{"formula": "Sn", "sg": "P43212", "xc": "DFT (PBE)", "remark": "doubtful: it includes the strain energy of another functional's geometry", "relative energy (diamond lattice taken as zero) [meV atom⁻¹]": 88.66}
{"formula": "Cu2InGaO4", "sg": "P-3m1", "xc": "r2SCAN meta-GGA", "electron effective mass m* [m0]": 0.48}
{"formula": "ZrPtS2Se2", "case": "sheet, +3% uniaxial strain in its plane, at right angles to a shortest lattice vector, other dimensions held", "xc": "revPBE", "remark": "doubtful", "E_vac − E_VBM [eV]": 5.34}
{"formula": "WMoGeSi3", "sg": "Cm", "case": "+3% biaxial strain in the (001) plane", "xc": "PET-MAD-S 1.6 (machine-learned potential)", "volume per atom [Å^3/atom]": 14.4}
{"formula": "magnesium metatitanate", "sg": "C2/m", "xc": "DFT (PBE)", "E_f [eV per atom]": -2.94, "experiment": "MgTiO3 (geikielite, R-3): formation enthalpy = -375.8 kcal/mol"}
{"formula": "Sn5Ge11", "sg": "Pmm2", "case": "+1.5% biaxial strain in the (010) plane", "xc": "GFN1-xTB (tight binding)", "E_strain [meV atom⁻¹]": 3.999, "half-trace of the in-plane stress tensor (compression negative) [GPa]": 1.568}
{"formula": "Mg3Cd4SeTe6", "sg": "Cm", "case": "-2% isotropic strain within the (001) plane", "xc": "PBEsol+D3", "volume per atom [Å^3/atom]": 31.3}
{"formula": "CsKCr4As4", "sg": "C2/m", "xc": "DFT-LDA", "remark": "doubtful: it includes the strain energy of another functional's geometry", "E_f [eV per atom]": -0.21}
{"formula": "K3TaNb2O9", "sg": "Cmmm", "case": "-0.5% uniaxial strain along [010]", "xc": "DFT (PBEsol)", "remark": "doubtful", "orientationally averaged effective hole mass (harmonic average) [m0]": 1.442}
{"formula": "MoTa3Co8", "sg": "P3m1", "xc": "EAM (force field)", "lowest zone-center optical phonon frequency (negative if imaginary) [cm^-1]": 51.45}
{"formula": "titania", "sg": "Pca21", "case": "at a pressure of 7.5 GPa", "xc": "CHGNet 0.3.0 (machine-learned potential)", "remark": "doubtful: this method may have relaxed the cell to another structure than the given one", "volume per atom [Å^3/atom]": 10.1, "experiment": "TiO2 (P42/mnm) at ambient pressure: volume = 10.41 Å³/atom (diffraction)"}
{"formula": "W2MoReS8", "sg": "Cm", "case": "-1% isotropic strain within the (100) plane", "xc": "PBE+D3(BJ)", "d_max from Mo to its first coordination shell [Å]": 2.400, "ε_zz (z normal to the (100) plane) [%]": 0.423}
{"formula": "FeCoNi2B4", "sg": "Pm", "xc": "SevenNet-l3i5 (machine-learned potential)", "volume per atom [Å^3/atom]": 8.0}
{"formula": "W2HfS3Se3", "case": "sheet", "xc": "DFT (PBEsol)", "remark": "doubtful", "E_vac − E_VBM [eV]": 5.73}
{"formula": "LaScB4C4", "sg": "P4/m", "xc": "DFT (PBEsol)", "ρ [g cm⁻³]": 4.452, "nearest-neighbor distance averaged over all atoms [Å]": 1.754, "length of lattice vector a [Å]": 5.342, "unit cell dimension c [Å]": 3.595, "average distance from the Sc site to its 16 nearest neighbors [Å]": 2.698}
{"formula": "marcasite-type ruthenium diantimonide", "sg": "Pnnm", "xc": "PET-MAD-S 1.6 (machine-learned potential)", "Voigt–Reuss–Hill shear modulus [GPa]": 83.51, "isotropic Young's modulus in the Voigt–Reuss–Hill (VRH) scheme [GPa]": 202.4, "Hill-averaged Poisson ratio": 0.212, "polycrystalline P-wave velocity [km s⁻¹]": 5.083, "transverse elastic wave velocity in the polycrystal [km s⁻¹]": 3.072, "Debye temperature from elastic constants [K]": 363.3, "experiment": "Debye temperature = 359 K (single crystal, calorimetric, specific heat)"}
{"formula": "Zr2CN", "sg": "C2/c", "xc": "LDA (VWN)", "remark": "doubtful: it includes the strain energy of another functional's geometry", "relative energy vs. C2/m ordering [meV atom⁻¹]": -0.143}
{"formula": "RuCo3", "sg": "Cmc21", "xc": "DFT (PBE)", "volume per atom [Å^3/atom]": 11.5}
{"formula": "HfTi3Si4", "sg": "Pm", "case": "Pm order with 30% unlike pairs", "xc": "PET-OMAD-S (machine-learned potential)", "relative energy vs. P21/m ordering [meV atom⁻¹]": -3.664}
{"formula": "TaSbO5", "sg": "P2/m", "case": "-1.2% isotropic strain within the (001) plane", "xc": "DFT (PBEsol)", "orientationally averaged effective hole mass (harmonic average) [m0]": 1.574, "E_strain [meV atom⁻¹]": 5.520, "half-trace of the in-plane stress tensor (compression negative) [GPa]": -5.695}
{"formula": "Mg2CdZnO4", "sg": "C2/m", "xc": "MACE-MPA-0 (machine-learned potential)", "Voigt–Reuss–Hill shear modulus [GPa]": 66.85, "isotropic Young's modulus in the Voigt–Reuss–Hill (VRH) scheme [GPa]": 173.5, "max. Γ phonon freq. (computed cell) [cm^-1]": 574.5, "relative energy vs. R-3m ordering [meV atom⁻¹]": 11.98, "Hill-averaged Poisson ratio": 0.297, "polycrystalline P-wave velocity [km s⁻¹]": 6.438}
{"formula": "CaPbTi2O6", "sg": "Pmm2", "case": "uniaxial ε_[010] = -2.25%, ε_⊥ = 0", "xc": "DFT-LDA", "calculated VBM–CBM gap [eV]": 2.22}
{"formula": "CdZn2O3", "sg": "Imm2", "case": "+1.5% isotropic strain within the (001) plane", "xc": "HSE06@PBE", "calculated VBM–CBM gap [eV]": 1.66}
{"formula": "VNb2TaO8", "sg": "P2/m", "case": "-0.5% isotropic strain within the (100) plane", "xc": "DFT (PBE)", "volume per atom [Å^3/atom]": 11.7}
{"formula": "Ba2BiTaO6", "sg": "C2/m", "case": "-1.5% isotropic strain within the (100) plane", "xc": "HSE06@PBE", "remark": "doubtful: the step to a band edge, which was taken from another method's bands, may not hold here", "calculated VBM–CBM gap [eV]": 3.53, "experiment": "Ba2BiTaO6 (R-3): band gap = 3.2 eV (film, 40 nm, optical absorption)"}
{"formula": "HoNiP", "sg": "I41md", "xc": "DFT (PBE)", "E_f [eV per atom]": -1.23}
{"formula": "Ag2CaH2Cl2", "sg": "P4/mmm", "xc": "PET-MAD-S 1.6+D3(BJ) (machine-learned potential)", "E_f [eV per atom]": -0.49}
{"formula": "CoTe2", "sg": "P63/mmc", "xc": "rev-vdW-DF2", "DOS(E_F) [states/eV per atom]": 0.687}
{"formula": "Ir2GaSn", "sg": "P-6m2", "xc": "PET-OMAD-S (machine-learned potential)", "E_f [eV per atom]": -0.17}
{"formula": "natrite (soda ash)", "xc": "PBEsol+D3(BJ)", "volume per atom [Å^3/atom]": 10.9, "experiment": "volume = 11.52 Å³/atom (diffraction)"}
{"formula": "boron nitride", "sg": "Fmm2", "case": "uniaxial ε_[010] = -3%, ε_⊥ = 0", "xc": "rev-vdW-DF2", "remark": "without LO-TO splitting", "highest phonon wavenumber at q = 0 (without LO–TO splitting) [cm^-1]": 1348, "experiment": "unstrained BN (hexagonal, AA' stacking, P63/mmc): highest zone-centre phonon = 1367 cm⁻¹ (infrared spectroscopy)"}
{"formula": "zirconium(IV) sulfide", "case": "isolated sheet", "xc": "DFT (PBEsol)", "CBM depth below vacuum [eV]": 5.34}